DFT results

With r2SCAN, we obtain for the Pr-Cd compound PrCd₃ (space group No. 225) a formation energy of -0.36 eV/atom. Measurements on PrCd3 (Fm-3m) find a formation enthalpy of -155.2 kJ/mol (298 K, solution calorimetry in liquid Sn).